Calculated properties

Compound & Symmetry & Case & Theory & Result & lab value \\
\hline
ordered Ga0.6Al0.4N & No. 44 & Cd_Ga (site 1 of 2), site fraction 1/15 & HSEsol & calculated widest gap near the Fermi level 2.761 eV; calculated gap between filled and empty levels 0.492 eV; net spin moment of the cell 1 μB; largest spin moment on one atom 0.331 μB & Ga0.6Al0.4N (alloy, wurtzite, P63mc): band gap = 4.22 eV (film, 295 K, optical transmission) \\
In2Al3BAs6 & No. 8 & neutral Al_In (site 2 of 2), supercell of 36 atoms & LC-ωPBE & calculated widest gap near the Fermi level 5.429 eV; calculated gap between filled and empty levels 5.429 eV & - \\
WMo3Se6Te2 & No. 8 & - & HSE06 & calculated widest gap near the Fermi level 1.253 eV; calculated gap between filled and empty levels 1.253 eV & - \\
TeSe2 & - & S_Se in a sheet, site fraction 1/24 & HSE06 & calculated widest gap near the Fermi level 2.130 eV; calculated gap between filled and empty levels 2.130 eV & - \\